Computed values

When Au3ZnGa2 in P4/mmm is calculated with GGA-PBEsol, the density of electronic states g(E) within roughly 0.2 eV on either side of the Fermi level is 0.267 states/eV per atom, the direction-averaged Drude plasma frequency is 7.289 eV, the Drude plasma frequency for light polarized in the basal plane is 7.612 eV, the free-carrier plasma energy in the c direction is 6.597 eV, the (ρλ)_avg over directions is 10.77 10⁻¹⁶ Ω m² and the basal-plane ρλ is 10.15 10⁻¹⁶ Ω m².
When BiAu2In in Pm (at 8 GPa) is calculated with HSE (remark: doubtful: it relaxed to a cell whose proportions differ from the given one's by over 8%), the cell volume per atom is 21.1 A^3/atom.
We ran SevenNet-l3i5+D3(BJ) (machine-learned potential) on CaBaSbF in P4/nmm (in the BaCaAsF lattice) and found that its lowest ω_opt(Γ) (< 0 if imaginary) is 54.89 cm-1.
We ran HSE06+D3 on In2Ca2S5 in P-3m1 (+1.6% isotropic strain within the (0001) plane) and found that its perpendicular strain ε_⊥ along the (0001) normal is -1.291 %.
We ran vdW-DF3-opt2 on Al2CuRh in Fm-3m (remark: without LO-TO splitting) and found that its highest phonon wavenumber at q = 0 (without LO–TO splitting) is 305 cm-1.
We ran GGA-PBEsol on NaSbTe2 in R-3m and found that its lowest ω_opt(Γ) (< 0 if imaginary) is 81.00 cm-1, its mean phonon thermal conductivity κ_ph at a temperature of 300 K is 1.437 W/m-K, its κ_L perpendicular to c at room temperature is 1.657 W/m-K, its κ_L along the c axis at room temperature is 0.996 W/m-K and its isotropic average of the lattice thermal conductivity tensor at room temperature in the absence of isotopic disorder is 1.448 W/m-K. When NaSbTe2 (alloy, Fm-3m) is measured, the thermal conductivity is 0.75 W/(m K) (300 K).
We ran HSE on Cs3FrI4 in Cmmm and found that its E_form is -1.75 eV/atom.
We ran GGA-PBEsol on RhTiGe in P6_3/mmc (remark: without LO-TO splitting) and found that its highest phonon wavenumber at q = 0 (without LO–TO splitting) is 315 cm-1.
We ran vdW-DF2 on SbAlF6 in R-3 and found that its lowest ω_opt(Γ) (< 0 if imaginary) is 137.9 cm-1.
When RuCu2 in P-3m1 is calculated with PET-MAD-S 1.6 (machine-learned potential), the lowest ω_opt(Γ) (< 0 if imaginary) is 99.74 cm-1.
We ran HSE on Ga3AlAs2N2 in P3m1 and found that its calculated E_g is 0.00 eV.
We ran HSE on Zn3CaSeTe3 in R3m (+1.6% isotropic strain within the (0001) plane) and found that its calculated E_g is 2.16 eV.
When Hf2ZrRuN4 in P-6m2 is calculated with TM, the density of electronic states g(E) within roughly 0.2 eV on either side of the Fermi level is 0.542 states/eV per atom.
When Ga4Pb3MgO10 in P1 is calculated with MS-B86bl (remark: doubtful: it includes the strain energy of another functional's geometry), the E_form is -1.51 eV/atom.
We ran r²SCAN on MnVCs2F6 in Fm-3m (in the Rb2VMnF6 lattice) and found that its magnetic moment per atom is 0.20 μB per atom.
We ran HSE on Ga4B2PSb5 in P3m1 and found that its calculated direct band gap is 0.303 eV and its harmonic average of the effective mass of holes over crystal directions is 0.135 m0.
We ran r²SCAN on ordered AlP0.2As0.2Sb0.6 in Imm2 (at 1 GPa) and found that its cell volume per atom is 25.7 A^3/atom.
We ran rVV10 on LiMgSr2 in P4mm and found that its E_form is -0.01 eV/atom.
When wurtzite zinc monoselenide in P6_3mc is calculated with PBEsol+D3, the calculated E_g is 1.56 eV. In experiments on ZnSe (P63mc), the band gap is 2.87 eV (at 15 K, by transmission spectroscopy, on a single crystal).
We ran SevenNet-l3i5 (machine-learned potential) on HfIn2MgO6 in R3 (-4.5% axial strain in the [11-20] direction) and found that its cell volume per atom is 12.3 A^3/atom.
When AlNiCuHf in P6_3mc is calculated with GGA-PBEsol, the room-temperature resistivity is 33.2 micro-ohm cm.
We ran HSE on hexagonal close-packed lutecium (+3% equibiaxial strain in (11-20), other strain components zero) and found that its density of electronic states g(E) within roughly 0.2 eV on either side of the Fermi level is 1.651 states/eV per atom, its mean Fermi velocity ⟨v_F⟩ is 3.049 10⁵ m/s, its elastic strain energy is 15.01 meV atom⁻¹ and its mean in-plane stress σ_∥ (positive = tensile) is 2.491 GPa.
We ran SevenNet-l3i5 (machine-learned potential) on Cd2Rh3Sb in P-3m1 (remark: doubtful: the cell is unstable against strain in DFT) and found that its bulk modulus K is 158 GPa.
When diindium sulfide (In2S) in Cmcm is calculated with r²SCAN, the crystal density is 5.863 g/cm^3, the average distance from each atom to its closest neighbor is 2.761 angstrom, the a is 3.948 angstrom, the b-axis lattice constant is 12.63 angstrom, the c lattice constant is 5.948 angstrom and the average distance from the S site to its 6 nearest neighbors is 2.844 angstrom. As measured, In2S (phase not stated) has a density of 5.87 g/cm³.
We ran HSE on RbAsS2 in Cc and found that its cell volume per atom is 33.5 A^3/atom.
When MoHfS3Te in P3m1 is calculated with r2SCAN+D3(BJ), the a is 3.367 angstrom, the c lattice constant is 13.00 angstrom, the crystal density is 6.482 g/cm^3, the average distance from each atom to its closest neighbor is 2.533 angstrom, the min. S–1NN distance is 2.451 angstrom and the maximum first-shell bond length around sulfur is 2.467 angstrom.
We ran LC-ωPBE on AuBa2P in Fm-3m and found that its calculated direct band gap is 5.393 eV.
We ran GGA-PBEsol on VTa5 in P-3m1 (remark: without LO-TO splitting) and found that its highest phonon wavenumber at q = 0 (without LO–TO splitting) is 195 cm-1.
When InCuCdMgSe4 in Cm is calculated with GGA-PBEsol, the cell volume per atom is 25.6 A^3/atom.
We ran HSE on Ga2BaTe4 in Cccm (in the SrGa2Te4 lattice) (remark: without LO-TO splitting) and found that its highest phonon wavenumber at q = 0 (without LO–TO splitting) is 244 cm-1.
We ran MACE-MPA-0 (machine-learned potential) on NiRh3Al6 in Amm2 and found that its highest Γ-point phonon frequency of the simulation cell is 370.5 cm-1.
When SrSWO6 in P3 is calculated with optB88-vdW, the cell volume per atom is 14.4 A^3/atom.